formula & symmetry & system & functional & remark & result & measured \\
\hline
tetragonal Fe$_2$GaTi & P4/mmm & - & PET-OMat-S (machine-learned potential) & - & incompressibility 148 GPa & - \\
TaCoIr & Pmma & 2 + 2 superlattice & DFT (PBEsol) & - & enthalpy of formation -0.44 eV/atom & - \\
cubic NiPtTi$_6$ & F4$_1$32 & periodic 2/2 multilayer & DFT (r2SCAN) & - & mass per unit volume 7.282 g/cm³; mean nearest-neighbor separation 2.563 Å; lattice parameter a 9.956 Å; mean nearest-neighbour (NN) distance of platinum for a coordination number of 12 2.797 Å; mean nearest-neighbour (NN) distance of nickel for a coordination number of 12 2.768 Å & - \\
ordered In$_{0.5}$Ga$_{0.5}$Se & - & 2D sheet, parallel bilayer, Se-on-Ga stacking & r²SCAN+D3(BJ) & - & lattice parameter a 3.878 Å; mean nearest-neighbor separation 2.555 Å; height difference Δz between the highest and lowest atoms 13.38 Å; center-to-center interlayer distance 8.313 Å & - \\
cubic GaNbO$_6$Sr$_2$ & Fm-3m & - & DFT (PBEsol) & - & cell volume per atom 12.2 A^3/atom & - \\
rhombohedral AlCa$_4$Zn$_2$ & R-3m & - & PET-OMat-S (machine-learned potential) & - & incompressibility 25 GPa & - \\
tetragonal CrRu$_5$ & P4/mmm & - & DFT (r2SCAN) & - & calculated E$_g$ 0.00 eV & - \\
monoclinic Ca$_2$Cu$_2$LaScSe$_6$ & Pm & periodic 1/1 multilayer & DFT (PBEsol) & - & cell volume per atom 23.2 A^3/atom & - \\
RhCo4 & C2/m & - & PET-OMat-S (machine-learned potential) & - & incompressibility 156 GPa & - \\
cubic MoPt$_3$ & Pm-3m & - & RPA@PBEsol & doubtful: it includes the strain energy of another functional's geometry & enthalpy of formation -0.14 eV/atom & - \\
HfRh$_{2}$AsP & P3m1 & superlattice, 3/3 stacking & MVS & - & electronic density of states near the Fermi level (within about 0.4 eV) 0.482 states/eV per atom & - \\
monoclinic RuTa$_5$ & C2/m & - & DFT (r2SCAN) & - & cell volume per atom 17.2 A^3/atom & - \\
trigonal dizirconium carbide & P-3m1 & - & DFT-LDA & - & calculated E$_g$ 0.00 eV & - \\
orthorhombic AgAuCo$_2$Cu$_2$Sn$_2$ & Pmmm & periodic 2/2 multilayer & hybrid DFT (HSE06) & doubtful: the cell isn't fully relaxed & enthalpy of formation -0.01 eV/atom & - \\
hexagonal Br$_6$CdCs$_2$Mn & P-6m2 & periodic 2/2 multilayer & r²SCAN+rVV10 & not the ground state & cell volume per atom 32.7 A^3/atom & - \\
CaBiSbO4 & C2/m & 2 + 2 superlattice & DFT (PBEsol) & - & enthalpy of formation -1.84 eV/atom & - \\
tetragonal ordered Zn$_{0.5}$Cd$_{0.5}$S & P4/mmm & periodic 3/3 multilayer & hybrid DFT (HSE06) & - & calculated E$_g$ 0.73 eV & - \\
At$_2$Pb & - & 2D sheet, parallel bilayer, At-on-Pb stacking & r²SCAN+rVV10+SOC & - & valence band maximum below the vacuum level 5.22 eV & - \\
tetragonal Pt$_4$V & I4/m & - & MS2 & - & electronic density of states near the Fermi level (within about 0.4 eV) 1.114 states/eV per atom & - \\
orthorhombic AgBr$_2$Cu$_2$I$_2$ & Cmm2 & periodic 1/1 multilayer & PET-MAD-S 1.6 (machine-learned potential) & - & enthalpy of formation -0.45 eV/atom & - \\
chalcopyrite CuAlS2 & I-42d & - & HSE06+BSE & - & reflectivity at 589 nm 19.14 %; real part of the complex refractive index at 589 nm 2.555 & refractive index 2.4 (chalcopyrite) \\
tetragonal Co$_2$FeGa$_2$HfIr$_2$ & P-4m2 & - & r²SCAN-L & - & electronic density of states near the Fermi level (within about 0.4 eV) 0.449 states/eV per atom; near-E$_F$ spin polarization -34.46 %; maximum local spin moment 2.723 Bohr magnetons & - \\
θ-tantalum(III) nitride & - & - & AM05 & - & cell volume per atom 10.6 A^3/atom & volume 10.78 Å³/atom (diffraction) \\
MnCrB4 & P6/mmm & 2 + 2 superlattice & DFT-LDA & doubtful & cell volume per atom 7.1 A^3/atom & - \\
hexagonal Al$_3$Cu$_2$Sc & P6/mmm & - & PET-OMAD-S (machine-learned potential) & - & incompressibility 103 GPa & - \\
tetragonal AlCoNiRu & P4/mmm & periodic 2/2 multilayer & DFT (PBEsol) & - & enthalpy of formation -0.18 eV/atom & - \\
trigonal ordered Ba$_{0.5}$Sr$_{0.5}$At$_2$ & P-3m1 & periodic 1/1 multilayer & r²SCAN+rVV10 & doubtful: it includes the strain energy of another functional's geometry & enthalpy of formation -1.95 eV/atom & - \\
tetragonal FeNb$_2$ & I4/mmm & - & DFT (PBEsol) & - & elastic stiffness constant C$_{44}$ 53.32 GPa; Γ-point frequency of the computational cell's topmost phonon branch 242.4 1/cm; Poisson's ratio (Hill) 0.402; polycrystalline longitudinal sound velocity 5.391 km/s; transverse sound velocity v$_t$ of the polycrystalline aggregate 2.187 km/s; Debye temperature (elastic) 297.3 K & - \\
tetragonal ordered PdAl$_{0.5}$Ga$_{0.5}$ & P4/mmm & periodic 3/3 multilayer & PET-OMat-S (machine-learned potential) & - & arithmetic mean of the Voigt and Reuss shear moduli 36.80 GPa; Hill Young's modulus E$_H$ 101.3 GPa; Poisson's ratio (Hill) 0.376; polycrystalline longitudinal sound velocity 4.627 km/s; transverse sound velocity v$_t$ of the polycrystalline aggregate 2.062 km/s; Debye temperature (elastic) 281.8 K & - \\
tetragonal Cl$_5$K$_2$Ti & P4/mmm & - & DFT (PBEsol) & - & cell volume per atom 28.1 A^3/atom & - \\
tetragonal AgAuIn$_6$La$_2$ & P4mm & periodic 2/2 multilayer & r²SCAN+rVV10 & doubtful: differences from other cells or methods may come from unequal k-meshes, smearings or other settings & electronic density of states near the Fermi level (within about 0.4 eV) 0.324 states/eV per atom & - \\
Au2In2Sb & P-3m1 & - & DFT (r2SCAN) & - & lattice parameter a 4.463 Å; unit cell dimension c 6.995 Å; mass per unit volume 10.26 g/cm³; mean nearest-neighbor separation 2.813 Å; mean nearest-neighbour (NN) distance of antimony for a coordination number of 6 2.979 Å & - \\